DFT results

At the r²SCAN level, Cd_Al in In3GaAl2N6 (#5) (1 in 8) shows a unit-cell parameter a of 10.48 angstrom, a lattice parameter b of 4.725 angstrom, a lattice constant c of 6.709 angstrom, a mean dopant-site bond length (CN = 4) of 2.213 angstrom and a volume change per atom of 1.879 %.
Experiment gives SiN2 (Pa-3) a = 4.437 Å. According to r²SCAN, SiN2 (#205) has a unit-cell parameter a of 4.441 angstrom.
According to r²SCAN, Sr_Ba in BaPdNiO4 (#74) (1 in 4) has a unit-cell parameter a of 6.225 angstrom, a lattice parameter b of 6.219 angstrom, a lattice constant c of 9.798 angstrom, a mean dopant-site bond length (CN = 4) of 2.326 angstrom and a volume change per atom of -1.455 %.
At the GGA-PBEsol level, CuGa3As2Se2 (#115) shows a unit-cell parameter a of 3.975 angstrom and a lattice constant c of 11.19 angstrom.
When SnO (P4/nmm) is measured, a = 3.802, c = 4.836 Å (litharge type (B10), 299 K). According to r2SCAN+rVV10, alpha-SnO has a unit-cell parameter a of 3.793 angstrom and a lattice constant c of 4.764 angstrom.
In the lab, Ag2PdO2 (Immm) shows a = 3.008, b = 4.555, c = 9.898 Å (diffraction, on the paper's own axes). At the r²SCAN level, Ag2PdO2 (#71) shows a unit-cell parameter a of 3.014 angstrom, a lattice parameter b of 4.557 angstrom, a lattice constant c of 9.934 angstrom, a crystallographic density Dx of 8.621 g/cm^3, a mean nearest-neighbour distance of 2.140 angstrom and a smallest interatomic separation of 2.047 angstrom.
According to r²SCAN, Sn_Pd in Pd2In3 (#164) (8.33% Sn) has a unit-cell parameter a of 4.622 angstrom, a lattice constant c of 5.559 angstrom, a mean dopant-site bond length (CN = 11) of 3.010 angstrom and a volume change per atom of 3.016 %.
At the r²SCAN level, Ag_In in Sc2Pd4ZnIn (#166) (1 in 4) shows a unit-cell parameter a of 4.535 angstrom, a lattice constant c of 22.25 angstrom, a mean dopant-site bond length (CN = 8) of 2.838 angstrom and a volume change per atom of -0.594 %.
At the r²SCAN level, Si_N (site 4 of 5) in ordered Sc0.75Ga0.25N (#47) (3.12% Si) shows a unit-cell parameter a of 3.215 angstrom, a lattice parameter b of 4.477 angstrom, a lattice constant c of 12.72 angstrom, a mean dopant-site bond length (CN = 6) of 2.464 angstrom and a volume change per atom of 4.535 %.
At the HSE level, Sb_Ge in KGeH3 (#11) (1 in 6) shows a unit-cell parameter a of 5.028 angstrom, a lattice parameter b of 5.350 angstrom, a lattice constant c of 7.039 angstrom, a mean dopant-site bond length (CN = 3) of 1.852 angstrom and a volume change per atom of 2.056 %.
Experiment gives La3TiSb5 (P63/mcm) a = 9.532 Å (295 K, powder X-ray diffraction). At the r²SCAN level, La3TiSb5 (#193) shows a unit-cell parameter a of 9.604 angstrom and a lattice constant c of 6.333 angstrom.
Experimentally, Sb2Te (P-3m1) has a = 4.25, c = 17.58 Å. At the r2SCAN+rVV10 level, hexagonal Sb2Te (#164) shows a unit-cell parameter a of 4.311 angstrom and a lattice constant c of 17.79 angstrom.
At the HSE level, ordered ZnSe0.2Te0.8 (#119) shows a unit-cell parameter a of 4.290 angstrom, a lattice constant c of 30.20 angstrom, a crystallographic density Dx of 5.475 g/cm^3, a mean nearest-neighbour distance of 2.612 angstrom and a smallest interatomic separation of 2.526 angstrom.
At the r²SCAN level, Mo substituting for Fe in FeCo2AlC (P2/m) (1 in 6) shows a unit-cell parameter a of 3.784 angstrom, a lattice parameter b of 3.758 angstrom, a lattice constant c of 3.757 angstrom, a mean dopant-site bond length (CN = 2) of 2.009 angstrom and a volume change per atom of 1.507 %.
At the r²SCAN level, Al_Ta in wolframite-type GaTaO4 (#13) (1 in 4) shows a unit-cell parameter a of 4.513 angstrom, a lattice parameter b of 5.568 angstrom, a lattice constant c of 4.975 angstrom, a mean dopant-site bond length (CN = 6) of 1.913 angstrom and a volume change per atom of -1.721 %.
At the HSE level, Mg3MoN4 (C2/m) shows a unit-cell parameter a of 9.154 angstrom, a lattice parameter b of 7.104 angstrom, a lattice constant c of 5.992 angstrom, a crystallographic density Dx of 3.834 g/cm^3, a mean nearest-neighbour distance of 1.937 angstrom and an angle between the a and c axes of the conventional cell of 90.70 °.
At the r²SCAN level, N_S in lautite (CuAsS) (#62) (1 in 8) shows a unit-cell parameter a of 11.18 angstrom, a lattice parameter b of 3.733 angstrom, a lattice constant c of 5.337 angstrom, a mean dopant-site bond length (CN = 4) of 1.927 angstrom and a volume change per atom of -3.666 %.
At the r²SCAN level, LaNi3Zn2 (#63) shows a unit-cell parameter a of 9.472 angstrom, a lattice parameter b of 8.117 angstrom, a lattice constant c of 4.995 angstrom, a crystallographic density Dx of 7.710 g/cm^3, a mean nearest-neighbour distance of 2.512 angstrom and a smallest interatomic separation of 2.424 angstrom.
At the r²SCAN level, K2H2FeOF5 (C2/c) shows a unit-cell parameter a of 9.686 angstrom, a lattice parameter b of 7.877 angstrom and a lattice constant c of 7.876 angstrom.
At the r²SCAN level, Ca substituting for Zr in BaZrO3 (I4/mcm) (1 in 8) shows a unit-cell parameter a of 5.971 angstrom, a lattice constant c of 8.495 angstrom, a mean dopant-site bond length (CN = 6) of 2.240 angstrom and a volume change per atom of 1.871 %.
At the r²SCAN level, Cd substituting for Ca in CaScNi2Al4 (Amm2) (1 in 4) shows a unit-cell parameter a of 6.873 angstrom, a lattice parameter b of 3.997 angstrom, a lattice constant c of 9.680 angstrom, a mean dopant-site bond length (CN = 13) of 3.016 angstrom and a volume change per atom of -1.862 %.
According to r²SCAN, YPd6Sb4 (#187) has a unit-cell parameter a of 7.708 angstrom and a lattice constant c of 4.159 angstrom.
At the r²SCAN level, YSc2AlN4 (Cmmm) shows a unit-cell parameter a of 6.334 angstrom, a lattice parameter b of 9.069 angstrom and a lattice constant c of 3.179 angstrom.
According to r²SCAN, Ni4Cu5 (#139) has a unit-cell parameter a of 7.473 angstrom and a lattice constant c of 3.542 angstrom.
According to r²SCAN, Au9CuIn2 (#123) has a unit-cell parameter a of 4.140 angstrom and a lattice constant c of 12.34 angstrom.
According to r²SCAN, MgCd2S3 (#156) has a unit-cell parameter a of 4.120 angstrom and a lattice constant c of 20.03 angstrom.
According to r2SCAN+rVV10, Bi_Pb (site 1 of 4) in ordered PbS0.75Te0.25 (#6) (1 in 16) has a unit-cell parameter a of 6.127 angstrom, a lattice parameter b of 4.307 angstrom, a lattice constant c of 8.624 angstrom, a mean dopant-site bond length (CN = 6) of 3.025 angstrom and a volume change per atom of -0.815 %.
At the r²SCAN level, Al_Fe in Ba3CaFe2O9 (#164) (1 in 4) shows a unit-cell parameter a of 5.669 angstrom, a lattice constant c of 7.122 angstrom, a mean dopant-site bond length (CN = 6) of 1.935 angstrom and a volume change per atom of 0.723 %.
According to r²SCAN, LaVO3 (#167) (remark: not the ground state) has a unit-cell parameter a of 5.564 angstrom and a lattice constant c of 13.40 angstrom.
According to r²SCAN, S substituting for Te in PdTe2 (Pa-3) (1 in 16) has a unit-cell parameter a of 6.618 angstrom, a mean dopant-site bond length (CN = 4) of 2.653 angstrom and a volume change per atom of -1.583 %.
According to rVV10, Ge substituting for Sb (site 2 of 5) in BiSb5S2Te7 (P1) (1 in 10) has a unit-cell parameter a of 4.291 angstrom, a lattice parameter b of 10.39 angstrom, a lattice constant c of 11.37 angstrom, a mean dopant-site bond length (CN = 6) of 3.082 angstrom and a volume change per atom of -0.993 %.
At the r²SCAN level, Sc3Au2Ga4 (C2/m) shows a unit-cell parameter a of 10.12 angstrom, a lattice parameter b of 4.377 angstrom and a lattice constant c of 8.155 angstrom.